crystal & space group & system & theory & result & lab value \\
\hline
NaO2 & Pnnm & - & HSE06 & cell volume per atom 13.7 A^3/atom & volume 13.53 Å³/atom (diffraction) \\
cubic rubidium hexafluorotantalate(V) & No. 225 & - & HSE06 & theoretical lowest direct bandgap 8.81 eV & - \\
tetragonal Sr3MnBi2O & No. 129 & - & r2SCAN & cell volume per atom 29.6 A^3/atom & - \\
orthorhombic La2MgS4 & No. 62 & - & HSE06 & formation energy from the elements -2.14 eV atom⁻¹ & - \\
hexagonal CoNi3As4 & No. 194 & - & r2SCAN & formation energy from the elements -0.26 eV atom⁻¹ & - \\
β-SrCN2 & R-3m & - & HSE06 & theoretical bandgap energy 4.38 eV & - \\
BaNi2P4 & Immm & - & r2SCAN & ρ 5.12 g cm⁻³; E_hull (compound itself excluded from the hull) -30 meV/atom; atomization energy per atom 4.32 eV atom⁻¹; total DOS at the Fermi energy 0.271 per eV per atom & - \\
BaMg5Sb4 & R3m & - & HSEsol & net spin moment 0.00 μ_B/atom & - \\
monoclinic CaCuGe2O6 & No. 15 & - & r2SCAN & ρ 4.80 g cm⁻³; E_hull (compound itself excluded from the hull) 47 meV/atom; atomization energy per atom 5.01 eV atom⁻¹ & - \\
rhombohedral La3SbSe3 & No. 161 & pair: Sb Se & a learned potential, in random cells that it relaxed and DFT didn't & chemical ordering energy from an ML potential on its own optimized structures, without DFT reoptimization 4 meV/atom & - \\
K3Fe5O10 & Cm & - & r²SCAN+U & cell volume per atom 13.4 A^3/atom & - \\
monoclinic copper diphosphide & No. 14 & - & HSE06 & theoretical bandgap energy 1.54 eV & band gap 1.51 eV (optical absorption edge at room temperature) \\
rhombohedral barium magnesium carbonate & No. 167 & - & PBE & formation energy from the elements -2.16 eV atom⁻¹ & formation enthalpy -2351 kJ/mol (298.15 K, temperature dependence of the solubility product) \\
tetragonal NaMnBi & No. 129 & - & HSE06 & theoretical bandgap energy 1.10 eV & - \\
monoclinic Sr3Os2Tc2O12 & No. 6 & - & r2SCAN & formation energy from the elements -2.04 eV atom⁻¹ & - \\
alpha-MgPd3 & I4/mmm & - & r2SCAN & formation energy from the elements -0.47 eV atom⁻¹ & - \\